Calculated properties

SrAgCl [P4/nmm]; r²SCAN, from the optical spectrum; intraband plasma frequency: 2.62 eV
Y2ThSe4 [Cmmm]; r²SCAN+rVV10; magnetic moment per atom: 0.0 μ_B/atom
AcTlTe₂ [R-3m, no. 166], gap: HSE06, wavelength: 589, thickness: 500; HSE06, changed by as much as spin-orbit coupling changes PBE's; calculated band gap with SOC: 1.60 eV
TlAgS [Pnma]; HSE06+D3; atomic volume: 21 Å^3/atom
TiLiKS₃ [C2/c, no. 15]; r2SCAN; mass density: 2.38 g/cm³; energy relative to the most stable decomposition products: -1 meV atom⁻¹; cohesion energy: 4.24 eV/atom
WSi₂P₄ [R3m, no. 160]; r²SCAN+rVV10 with independent particles and HSE06's gap, at long wavelengths; zero-frequency birefringence at the independent-particle level: 0.641; zero-frequency IPA refractive index n(0): 3.69
KPt₇C₁₅N₁₅ [C2, no. 5]; r2SCAN; atomic volume: 18 Å^3/atom
Cs2AgSbI6 [R-3]; r²SCAN+rVV10; mass density: 4.96 g/cm³; energy relative to the most stable decomposition products: 13 meV atom⁻¹; cohesion energy: 2.57 eV/atom
Nb₂CaO₄ [Pbcm, no. 57], temperature: 300; Boltzmann equation in r²SCAN; BTE-calculated mean phonon thermal conductivity κph at 300 K using the r²SCAN functional: 25.09 W/m·K; κ_lat along the lowest-conductivity axis (T = 300 K, r²SCAN): 10.65 W/m·K; κL,max/κL,min (r2SCAN, 300 K): 3.1; average frequency-normalised phonon broadening at 300 K at the r2SCAN level: 0.5 %; ratio of coherence conductivity κc to total lattice thermal conductivity κL at 300 K (BTE with the r2SCAN functional): 1 %
K5Sb2I [I4/mcm]; r2SCAN; atomic volume: 42 Å^3/atom
Ga₂Pt₂Y [I4/mmm, no. 139]; r2SCAN; photon-energy span of the hyperbolic band: 0.00 eV; C* value in CIELAB colour space: 27; CIELAB L*: 82; red–green coordinate a*: 6; CIE b*: 27; smallest principal value of ħω_p: 5.33 eV
KNaN₂O₄ [P-1, no. 2]; PBEsol; atomic volume: 16 Å^3/atom
RbP₂N₃F₂ [Fdd2, no. 43], temperature: 300; Boltzmann equation in PET-OMAD, on a structure that the potential relaxed and DFT didn't; MLIP-BTE fraction of phonon thermal conductivity arising from intermode tunneling at 300 K: 15 %; four-phonon scattering rate normalized to the total rate for heat-carrying phonons at 300 K (BTE with MLP force constants): 14 %; MFP below which phonons contribute 50% of κ_lat at 300 K (ML potential, BTE): 4.2 nm
MgZn(SeCN)4 [P-1]; r2SCAN; atomic volume: 21 Å^3/atom
AlLuSr₃O₆ [R-3c, no. 167]; r2SCAN; magnetic moment per atom: 0.0 μ_B/atom
Th₂NaN₃ [Immm, no. 71]; r²SCAN+rVV10; lowest optical phonon frequency: 102 cm⁻¹; wavenumber of the highest vibrational mode at the Brillouin zone center with TO–LO splitting: 601 cm⁻¹; total hyperbolic bandwidth: 232 cm⁻¹
TlSiH₂Br [P2₁/m, no. 11]; HSE06; calculated band-gap energy: 2.7 eV
SnCaSiS₄ [Pnma, no. 62]; r2SCAN; mass density: 2.91 g/cm³; energy relative to the most stable decomposition products: 3 meV atom⁻¹; cohesion energy: 4.31 eV/atom
CsRb2LuF6 [Fm-3m]; r2SCAN (remark: without LO-TO splitting); maximum zone-center phonon frequency (no LO-TO splitting): 515 cm⁻¹
Zn₃Li₄Ge [P-4m2, no. 115]; PBEsol; formation energy per atom: -0.3 eV/atom
LuCdInSe3 [Cmcm]; r²SCAN+rVV10; formation energy per atom: -1.1 eV/atom
SnTi₂C MAX phase; PBEsol; electrical resistivity anisotropy ratio (max/min): 2.28; electrical resistivity due to phonon scattering at 300 K along the least resistive direction: 10.78 μΩ cm; resistivity of a square wire of width 8 nm at 300 K: 20.7 μΩ cm; electron mean free time in the Drude model at 300 K: 18.1 fs; Drude plasma frequency ωp from PBEsol: 4.52 eV; ρph(77 K) from Ziman's resistivity formula: 1.30 μΩ cm
SnRh₂Sc [Fm-3m, no. 225]; PBE; magnetic moment per atom: 0.0 μ_B/atom
HgAsO₃ [P6₃/mcm, no. 193]; G0W0 with spin-orbit coupling; calculated band-gap energy: 3.4 eV
KCl₃ [Pa-3, no. 205]; r2SCAN; r2SCAN electronic dielectric constant: 2.96
CaB₂C₆ [P6/mmm, no. 191]; r²SCAN+rVV10; magnetic moment per atom: 0.0 μ_B/atom
Pb₄Ca₂Se₃Br₆ [P-3m1, no. 164]; r²SCAN+rVV10; formation energy per atom: -1.4 eV/atom
CaCl2-type CaBr₂; r²SCAN+rVV10; atomic volume: 32 Å^3/atom; vs experiment: volume = 32.74 Å³/atom (diffraction)
TaLi₃S₄ [I-42m, no. 121]; HSE06; calculated band-gap energy: 3.8 eV
B20 AlPt [P2₁3, no. 198]; r2SCAN; atomic volume: 15 Å^3/atom
Sr₃B₂O₆ [R-3c, no. 167]; DD-r²SCANH with spin-orbit coupling; DD-r²SCANH direct–fundamental gap difference Eg,dir − Eg: 0.04 eV
LiAuTe [F-43m], element: Te; r²SCAN+rVV10, harmonic; RMS displacement of Te along one axis at 298 K (r2SCAN+rVV10): 0.104 Å